Calculated properties

zinc-blende GaAs [F-43m] was studied in DFT (LDA), where its volume equals 22.2 Å³ per atom. When GaAs (F-43m) is measured, the volume is 22.59 Å³/atom (diffraction).
rhombohedral Zn2Ca2MgO5 [R3m, rhombohedral] was studied in DFT-PBE, where its volume equals 14.5 Å³ per atom.
TaNbO5 [P2/m] (+1.5% biaxial strain in the (001) plane) was studied in PET-MAD-S 1.6 (machine-learned potential), where its volume equals 14.0 Å³ per atom.
monoclinic AlGa3P4 [Cm, monoclinic] was studied in r2SCAN+D3(BJ) (remark: doubtful: it includes the strain energy of another functional's geometry), where its energy of formation equals -0.55 eV per atom.
Within PET-OMat-S (machine-learned potential), trigonal InCoAgPd [P3m1, trigonal] is found to have a bulk modulus of 102 GPa.
orthorhombic TiGa2InSb4 [Pmm2, orthorhombic] was studied in DFT-PBEsol, where its volume equals 30.6 Å³ per atom.
Within DFT (LDA), monoclinic Sn2GeSi3N8 [Pm, monoclinic] is found to have a hole mass (harmonic mean over directions) of 1.947 m_e.
Within mBJ, SnGeSiO6 [P2] is found to have a mean electron mass of 0.64 electron masses.
Within DFT-PBEsol, monoclinic Ge2CO6 [C2, monoclinic] (biaxially strained by -0.8% in the (001) plane) is found to have a lattice constant a of 7.628 Å, a lattice constant b of 4.901 Å, a lattice constant c of 5.312 Å, a density of 4.236 g/cm³, a mean distance to the nearest neighbour of 1.548 Å and a shortest distance from C to its first shell of neighbours of 1.395 Å.
Within DFT-r2SCAN, hexagonal Al5Ta [P6322, hexagonal] is found to have a density of 5.495 g/cm³, a mean distance to the nearest neighbour of 2.780 Å, a lattice constant a of 4.963 Å, a lattice constant c of 8.948 Å and a mean distance from the Ta site to its 12 nearest neighbours of 2.822 Å.
monoclinic SrPSe3 [P21/c, monoclinic] (biaxially strained by -0.75% in the (001) plane) was studied in HSE06@PBE, where its theoretical smallest direct gap equals 3.076 eV.
Within PBE+D3(BJ), trigonal Ti2S3Se [P3m1, trigonal] is found to have a density of states within about 0.2 eV of the Fermi level of 0.221 states/eV per atom, a shear modulus (Hill average) of 33.95 GPa, a Young's modulus (Hill average) of 81.43 GPa, an elastic constant C11 of 137.8 GPa, an elastic constant C12 of 27.78 GPa and an elastic constant C13 of 14.13 GPa.
α-AlNaH4 (biaxially strained by -4.5% in the (001) plane) was studied in DFT-r2SCAN, where its theoretical band gap equals 5.00 eV.
Within MACE-MPA-0+D3(BJ) (machine-learned potential), rhombohedral BiSc2LaO6 [R3, rhombohedral] is found to have a shear modulus (Hill average) of 60.63 GPa, a Young's modulus (Hill average) of 154.5 GPa, an elastic constant C11 of 254.4 GPa, an elastic constant C12 of 124.2 GPa, an elastic constant C13 of 65.40 GPa and an elastic constant C33 of 117.2 GPa.
Within DFT (LDA), PtNiSe2 [R3m] (on the lattice of PtNiTe2) is found to have a theoretical band gap of 0.00 eV.
rhombohedral Al3Sc5N8 [R-3m, rhombohedral] (P = 8 GPa) was studied in DFT-PBEsol, where its theoretical band gap equals 0.24 eV.
gahnite (Al2ZnO4) (biaxially strained by +1.2% in the (001) plane) was studied in DFT-r2SCAN, where its volume equals 9.5 Å³ per atom. In experiments on unstrained Al2ZnO4 (Fd-3m), the volume is 9.44 Å³/atom (diffraction).
HfTaMo2 [P4/mmm] was studied in DFT-PBEsol (remark: without LO-TO splitting), where its top optical phonon equals 211 cm⁻¹.
monoclinic AlGaN2 [Cm, monoclinic] was studied in PET-OMat-S+D3(BJ) (machine-learned potential), where its energy of formation equals -1.08 eV per atom.
Within SevenNet-0 (machine-learned potential), triclinic Sn2Zn4SiGeN8 [P1, triclinic] (biaxially strained by -1% in the (001) plane) is found to have a volume of 12.4 Å³ per atom.
Within DFT-PBEsol, cubic AgRu2Ti [Fm-3m, cubic] is found to have a density of states within about 0.2 eV of the Fermi level of 1.030 states/eV per atom and a mean Fermi velocity of 3.112 10⁵ m/s.
B2 RuZr [Pm-3m, cubic] (biaxially strained by +2.4% in the (001) plane) was studied in DFT-r2SCAN, where its theoretical band gap equals 0.00 eV.
monoclinic AlIn3Sb2As2 [C2, monoclinic] (biaxially strained by +1.6% in the (100) plane) was studied in DFT-HSE06, where its theoretical band gap equals 0.43 eV.
Within DFT-PBEsol, cubic Nb3Sb [Pm-3n, cubic] (biaxially strained by +1.6% in the (001) plane) is found to have an energy relative to the unstrained cell of 9.368 meV/atom and a mean in-plane stress, positive in tension of 5.513 GPa.
Within PET-OMAD-S (machine-learned potential), trigonal Al5In3N8 [P3m1, trigonal] (uniaxial [0001] strain of +1.5%) is found to have a volume of 12.4 Å³ per atom.
ZrPtS4 [P2/m] (-1.6% biaxial strain in the (100) plane) was studied in PBE+D3(BJ) (remark: without LO-TO splitting), where its top optical phonon equals 348 cm⁻¹.
monoclinic SnMnNa2Te4 [Cm, monoclinic] was studied in DFT (LDA), where its net moment equals 0.43 μB per atom.
Mg2SnGeO6 [R3] was studied in rigid-ion Morse (force field), where its volume equals 10.7 Å³ per atom.
tetragonal Bi2HfSrSb4 [P4/mmm, tetragonal] ((001) plane strained biaxially by +3%, remaining dimensions unchanged) was studied in DFT-PBEsol, where its mean distance to the nearest neighbour equals 3.273 Å, its shortest distance from Sr to its first shell of neighbours equals 3.524 Å and its longest distance from Sr to its first shell of neighbours equals 4.056 Å.
Within DFT-PBEsol, tetragonal MoTiK2O6 [P4/mmm, tetragonal] (P = 5 GPa) is found to have a volume of 11.6 Å³ per atom.
A sheet of PbHgSe2 (+1.5% biaxial strain in its plane) was studied in GLLB-SC, where its hole mass (harmonic mean over directions) equals 1.105 m_e.
rhombohedral Fe2RuBiO6 [R3, rhombohedral] ((0001) plane strained biaxially by +3%, remaining dimensions unchanged) was studied in DFT-PBEsol, where its density of states within about 0.2 eV of the Fermi level equals 0.578 states/eV per atom, its spin polarisation near the Fermi level equals -42.12 %, its largest spin moment on one atom equals 3.584 μB, its energy relative to the unstrained cell equals 26.85 meV/atom and its mean in-plane stress, positive in tension equals 10.11 GPa.